Computed values

Within TM, InGaTeS5 in P1 is found to have an enthalpy of formation of -0.39 eV atom⁻¹.
Sb2GeTe4 in C2/m, no. 12 was studied in MACE-MPA-0 (machine-learned potential), where its enthalpy of formation equals -0.10 eV atom⁻¹. Measurements on Sb2GeTe4 (layered tetradymite-like, R-3m) find a formation enthalpy of -79.14 kJ/mol, or -0.1172 eV/atom (298 K, silver-saturated, extrapolated from 455-505 K, EMF of galvanic cells).
Ba5RaAs3I3 in Cm, no. 8 was studied in DFT-PBEsol, where its bulk elastic modulus equals 26 GPa.
Sn2Si3C4Ge in P3m1 (-0.5% uniaxial strain along [11-20]) was studied in DFT-r2SCAN, where its volume equals 14.5 Å³ per atom.
Within DFT-PBEsol, TaIr in Cmmm, no. 65 is found to have a volume of 15.7 Å³ per atom. Measurements on TaIr (Pmma) find a volume of 15.47 Å³/atom (diffraction).
Within SevenNet-l3i5 (machine-learned potential), Ba4Pd3PtTe4 in C2, no. 5 is found to have a polycrystalline shear wave velocity of 1.667 km/s and an elastic-constant Debye temperature TD of 178.9 K.
Within DFT-PBEsol, monoclinic Ga2O3 (+2.4% biaxial strain in the (100) plane) (remark: without LO-TO splitting) is found to have a highest phonon wavenumber at q = 0 (without LO–TO splitting) of 710 cm⁻¹. As measured, unstrained Ga2O3 (monoclinic beta, C2/m) has a highest zone-centre phonon of 766.9 cm⁻¹ (single crystal, 293 K, polarized micro-Raman).
Within SCAN+rVV10, In2Al5As4P3 in R3m, no. 160 is found to have a hole effective mass (harmonic mean over directions) of 0.297 m₀.
AgGaTeS in I212121, no. 24 was studied in DFT-HSE06, where its crystallographic density Dx equals 5.375 g/cc, its avg. NN distance rNN equals 2.473 Å, its a equals 5.919 Å, its b-axis lattice constant equals 6.291 Å, its cell parameter along the c axis equals 11.19 Å and its mean nearest-neighbour (NN) distance of sulfur for a coordination number of 4 equals 2.484 Å.
Within DFT-HSE06, KGaGe in P63/mmc, no. 194 (on the lattice of KGaSi) is found to have a computed Eg^dir of 1.033 eV.
Hf4ZrRh in P4/mmm, no. 123 was studied in r2SCAN+SOC, where its DOS within ~0.2 eV of EF equals 0.946 states/eV per atom.
Within DFT-r2SCAN, YLiO2 in R-3m is found to have a lowest photon energy hν with α ≥ 10 μm⁻¹ of 4.838 eV, an optical reflectivity at a wavelength of 589 nm of 8.882 %, an index of refraction at 589 nm of 1.849, a k at 589 nm of 0.000, an index of refraction at 193 nm of 2.224 and a k at 193 nm of 0.566.